DFT results

Formula	Space group	Case	Method	Remark	Volume [A^3/atom]	measured
CsRbNa₂SeS	#6	-	PET-MAD-S 1.6 (machine-learned potential)	-	30.5	-
Hf₄Co₂Cu	#166	uniaxially strained by -1.2% along [0001]	r²SCAN	-	17.2	-
GaAl₃BAs₅	#160	R3m ordering, 7% unlike pairs	GGA-PBEsol	-	21.1	-
gold (Au)	#225	-1.5% equibiaxial strain in (111)	r²SCAN	-	17.5	unstrained Au (Fm-3m): volume = 16.96 Å³/atom (diffraction)
MgAg₂ZrSe₄	#82	-	GGA-PBEsol	-	26.5	-
FeCo₃Ni₃	#176	-3.6% equibiaxial strain in (0001)	r²SCAN	-	10.2	-
YAgAl	#12	-	GGA-PBEsol	-	20.9	-
Zr₃Al₂	#127	under an applied pressure of 10 GPa	GGA-PBEsol	-	18.5	-
WMo₃S₆Se₂	#44	under an applied pressure of 0.5 GPa	rev-vdW-DF2	-	18.4	-
Pd₇AuIn₄	#187	-	r²SCAN	-	17.0	-
In₄AlSb₂As₃	#160	-	r²SCAN	-	30.0	-
Li₃AcSb₂	#164	-	GGA-PBEsol	-	23.7	-
Ga₄AlAs₃Sb₂	#44	under an applied pressure of 2 GPa	MACE-MPA-0 (machine-learned potential)	-	25.1	-
Cd₂BiSbO₆	#148	-	GGA-PBEsol	-	13.8	-
Zr₃CuN	#63	-	BEEF-vdW	-	16.8	-
Ta4RhSi	I422	-	MACE-MPA-0 (machine-learned potential)	-	16.8	-
Cr₃Mn₄	#139	-	MEAM (force field)	-	12.2	-
Hg₂Zn₃S₅	#160	-	PET-OMAD-S (machine-learned potential)	-	21.5	-
Zr₄P₃O	#65	-	LDA	-	16.2	-
SrRuTeO₆	#162	-	N12	-	14.3	-
Li₂RhGa	#216	-2.4% equibiaxial strain in (001)	MACE-MPA-0 (machine-learned potential)	-	13.3	unstrained Li2RhGa (F-43m): volume = 13.72 Å³/atom (diffraction)
RePtS₂Se₂	#8	-	r2SCAN+D3(BJ)	-	19.7	-
Hf₂Ga₃	#63	-	r2SCAN+rVV10	-	17.5	Hf2Ga3 (Fdd2): volume = 17.53 Å³/atom (diffraction)
Hf₂ZrCo	#36	-	HISS	-	19.7	-
MoW₃S₈	#44	uniaxially strained by -1% along [100]	PET-OMat-S+D3(BJ) (machine-learned potential)	-	17.5	-
lead tetroxide (Pb₃O₄)	#55	-0.5% equibiaxial strain in (001)	MACE-MPA-0+D3(BJ) (machine-learned potential)	-	17.0	unstrained Pb3O4 (P42/mbc): volume = 18.20 Å³/atom (293 K, diffraction)
Ba₂Ir₂Al₇Sn	#10	-	r²SCAN	-	22.2	-
TiRhPtCu	#47	under an applied pressure of 4.5 GPa	HISS	-	13.4	-
AuZn	P21/m	-	GGA-PBEsol	-	15.3	AuZn (Pm-3m): volume = 15.58 Å³/atom (diffraction)
rock-salt yttrium mononitride	#225	-	PET-OMat-S (machine-learned potential)	-	14.7	volume = 14.50 Å³/atom (diffraction)
AuZnAs	P63mc	-	r²SCAN	-	20.5	-
CoPt₆In	#123	+1% equibiaxial strain in (001)	r²SCAN	not the ground state	15.5	-